Simulation summary

Be2Zn2S3Se (space group P3m1) by PBE+D3 → average electron effective mass 0.23 m_0
Sn5Ge11 (space group Pm), +1.6% biaxial strain in the (001) plane, other dimensions held by r²SCAN → mean nearest-neighbour distance 2.541 angstrom, distance from germanium to the closest atom in its first coordination shell 2.461 angstrom, longest Ge–X distance (X = first-shell neighbor) 2.682 angstrom
NbWAl10 (space group P312), +1% (0001) biaxial strain by rVV10 (remark: doubtful) → N(E) within ~0.4 eV of EF 0.299 states/eV per atom
HfSnSi2O8 (space group I-4m2), -0.5% (001) biaxial strain by MACE-MPA-0 (machine-learned potential) → total energy per atom referenced to zero strain 0.589 meV per atom, avg. in-plane stress (+ = tension) -1.742 GPa
Zr2SSe3, sheet, on the lattice of Mo2SSe3 by PBE (remark: doubtful) → N(E) within ~0.2 eV of EF 0.415 states/eV per atom
Li2ZnGeO4 (space group C2/m) by SevenNet-l3i5 (machine-learned potential) → volume per atom 9.4 Å^3/atom
FePtNi2 (space group Pmmm), +2.4% (001) biaxial strain by LDA → volume per atom 11.9 Å^3/atom
β-Si3N4 (space group P63/m), started as P63/m by PBEsol → volume per atom 10.5 Å^3/atom; vs expt.: volume 10.39 Å³/atom (200 K, diffraction)
CaFeGeO4 (space group Pnma) by r²SCAN → highest spin moment of any atom 3.650 Bohr magnetons
TiO2 (space group Fd-3m) by PBE → crystallographic density Dx 1.788 g/cm3, mean nearest-neighbour distance 1.820 angstrom, a 8.404 angstrom, Ti-site bond length averaged over the 4 nearest neighbours 1.820 angstrom; vs expt.: TiO2 (phase not stated): density 4 g/cm³
ordered AlTe0.5S0.5 (space group Fmmm) by PBEsol → N(E) within ~0.2 eV of EF 0.118 states/eV per atom
CoNiSi4 (space group R-3m), (10-10) biaxial strain, ε∥ = +3%, ε⊥ = 0 by PET-MAD-S 1.6 (machine-learned potential) → total energy per atom referenced to zero strain 23.37 meV per atom, avg. in-plane stress (+ = tension) 9.517 GPa
FeCo2Te4 (space group C2/m) by SCAN → N(E) within ~0.2 eV of EF 0.393 states/eV per atom, DOS spin polarization near EF 28.48 %, highest spin moment of any atom 1.874 Bohr magnetons
rutile SnO2 by SevenNet-l3i5+D3(BJ) (machine-learned potential) → volume per atom 12.4 Å^3/atom; vs expt.: volume 11.92 Å³/atom (diffraction)
half-Heusler TiCoSb, -2.4% [110] uniaxial strain by PBEsol → volume per atom 16.3 Å^3/atom
Ti3V3C4 (space group P3m1) by r²SCAN (remark: doubtful) → formation energy -0.68 eV per atom
RuNi2Si6 (space group P-3m1) by MACE-MPA-0 (machine-learned potential) (remark: without LO-TO splitting) → maximum zone-center phonon frequency (no LO-TO splitting) 327 cm⁻¹
SnO, free-standing 2D crystal, +3% uniaxial strain along the shortest lattice vector, other dimensions fixed by PET-OMat-S (machine-learned potential) → total energy per atom referenced to zero strain 3.716 meV per atom, uniaxial stress (tension positive) 1.067 N/m
Al3AsSb2 (space group P3m1), (10-10) biaxial strain, ε∥ = -3%, ε⊥ = 0 by PBEsol → softest optical mode frequency at q = 0 (negative if unstable) 36.71 cm⁻¹
Sb2GaP2As (space group P3m1) by PBE+D3(BJ) → formation energy 0.17 eV per atom
MnAlPb (space group P4/nmm) by SevenNet-l3i5 (machine-learned potential) → softest optical mode frequency at q = 0 (negative if unstable) 65.23 cm⁻¹
ordered W0.75Mo0.25O3 (space group P4), -1% [001] uniaxial strain by PBE → mean ε_trans 0.172 %
ordered MoS1.75Se0.25 (space group P3m1), under 1 GPa pressure by GFN1-xTB (tight binding) (remark: doubtful: it relaxed to a cell whose proportions differ from the given one's by over 8%) → average electron effective mass 0.82 m_0
ordered Si0.25Ge0.75O2 (space group C2), (010) biaxial strain, ε∥ = -2.4%, ε⊥ = 0 by GLLB-SC → orientationally averaged effective hole mass (harmonic average) 3.628 m_0
Ta3Nb4N7 (space group C2/m), at 3 GPa by PBEsol → calculated bandgap 0.00 eV
L12 Ni3Ge (space group Pm-3m) by r²SCAN → ν (Hill average) 0.305, longitudinal sound velocity vl (polycrystalline) 6.048 km/s, shear sound speed (polycrystalline) 3.202 km/s, θD from elastic constants 478.3 K
rock-salt NbC (space group Fm-3m) by PBEsol → volume per atom 11.0 Å^3/atom; vs expt.: volume 11.16 Å³/atom (diffraction)
CrFePtAu (space group Pmm2) by rSCAN → net spin moment 0.00 μB/atom
MoSiC2 (space group P63mc), -1% (0001) biaxial strain by PBE → a 3.083 angstrom, c-axis length 11.24 angstrom, crystallographic density Dx 5.315 g/cm3, mean nearest-neighbour distance 1.928 angstrom, distance from silicon to the closest atom in its first coordination shell 1.869 angstrom, longest Si–X distance (X = first-shell neighbor) 1.954 angstrom
Na7MnAs4 (space group P-42m), under 1 GPa pressure by PBE → highest spin moment of any atom 2.703 Bohr magnetons
ordered In0.5Ga0.5Sb (space group P3m1) by RPBE+D3 → formation energy -0.14 eV per atom
GaAlN2 (space group P-4m2) by HSE06 → calculated bandgap 4.02 eV